Calculated properties

With r²SCAN+rVV10, we obtain for Zn3GaS4Br (space group I-4) a volume per atom of 21.3 A^3/atom.

Calculations on hexaindium heptasulfide (space group P21/m) with HSE06 yield a calculated direct gap Eg^dir of 0.92 eV, a calculated fundamental gap including spin–orbit effects of 0.92 eV, a density ρ of 4.96 g/cm^3 and an energy above the lowest-energy combination of other phases of 39 meV per atom. Experiment gives it a band gap of 0.64 eV (single crystal, electrical conductivity and Hall coefficient against temperature).

With r2SCAN, we obtain for Ti3TaC4 (space group R-3m) a density ρ of 7.43 g/cm^3, an energy above the lowest-energy combination of other phases of 21 meV per atom, an E_coh per atom of 7.50 eV per atom and a N(EF) of 0.22 per eV per atom.

Calculations on Cu2Cd3Ge2S8 (space group P-4) with r2SCAN yield a density ρ of 4.37 g/cm^3, an energy above the lowest-energy combination of other phases of 55 meV per atom and an E_coh per atom of 3.33 eV per atom.

Calculations on Zn4B6O13 (space group I-43m) with r²SCAN+rVV10 yield a calculated electronic band gap of 4.06 eV. In experiments on it, the band gap is 5.71 eV (UV cutoff edge in transmission).

With r2SCAN, we obtain for PbGe12Si11O48 (space group P1) a volume per atom of 13.2 A^3/atom.

Calculations on manganese(II) iodide (space group P-3m1) with r²SCAN+rVV10 yield a largest atom-resolved magnetic moment of 4.54 μ_B, a saturation magnetisation μ_0M_s of 0.00 T and a min(E_non-FM) − EFM of -4 meV per magnetic atom. In experiments on MnI2 (P-3m1), the ordered moment is 4.6 μB (hexagonal, for Mn, neutron diffraction).

With r²SCAN+U+rVV10, we obtain for Cs2Y2Ti3O10 (space group P-1) a magnetization M of 0.00 μB per atom.

With r²SCAN+rVV10, we obtain for BaCuGeO (space group P4/nmm) a volume per atom of 18.3 A^3/atom.

Calculations on ScRu4P2 (space group P42/mnm) with r2SCAN yield a density ρ of 8.44 g/cm^3, an E_coh per atom of 5.83 eV per atom and a N(EF) of 0.662 per eV per atom.

Calculations on Rb12U5IBr36 (space group P-1) with r²SCAN+U (remark: the magnetic order is undecided) yield a magnetization M of 0.13 μB per atom.

With r2SCAN, we obtain for KBa3Al5SiO12Te (space group P2) a calculated electronic band gap of 2.99 eV.